Calculated properties

[optB88-vdW] orthorhombic CuInO (space group Cmme), at p = 7.5 GPa: electronic density of states near the Fermi level (within about 0.2 eV) = 0.173 states/eV per atom
[PBEsol] 36H-SiC (space group P3m1) (remark: without LO-TO splitting): ω_max(Γ) = 949 1/cm [observed: SiC (3C (zinc blende), F-43m): highest zone-centre phonon = 797.5 cm⁻¹ (292 K, FTIR reflectance)]
[r²SCAN] orthorhombic CuLa₂NiSi₄ (space group Amm2): maximum first-shell bond length around copper = 2.468 Å
[HSE06] tetragonal ordered Zr₀.₅Ti₀.₅FeIrAl (space group P4̄m2): calculated minimum vertical band gap = 1.672 eV
[PBEsol] orthorhombic ordered Sr₀.₅Ca₀.₅CuAl₃ (space group Amm2): electronic density of states near the Fermi level (within about 0.2 eV) = 0.370 states/eV per atom
[PET-OMAD-S (machine-learned potential)] La2PdAs2 (space group P63/mmc): volume = 24.5 Å3/atom
[PBEsol] monoclinic Ag₄Ge₂HgTe₇ (space group Cc): volume = 30.7 Å3/atom
[HSE06] rhombohedral CrF₆Tl (space group R3̄), (0001) biaxial strain, ε = +0.75%: magnetic moment per atom = 0.38 μB per atom
[PBEsol+SOC] NiAs-type ScTe (space group P6₃/mmc), uniaxially strained by -0.8% along [112̄0]: calculated energy gap = 0.00 eV
[PET-OMat-S (machine-learned potential)] rhombohedral Co₉CuTiW (space group R3m), uniaxially strained by -0.75% along [11̄00]: volume = 11.5 Å3/atom
[PBEsol] chalcopyrite MgP₂Si (space group I4̄2d): volume = 20.7 Å3/atom [observed: volume = 20.65 Å³/atom (diffraction)]
[PET-MAD-S 1.6 (machine-learned potential)] ScIn2BN4 (space group R3m): formation energy from the elements = -0.37 eV/atom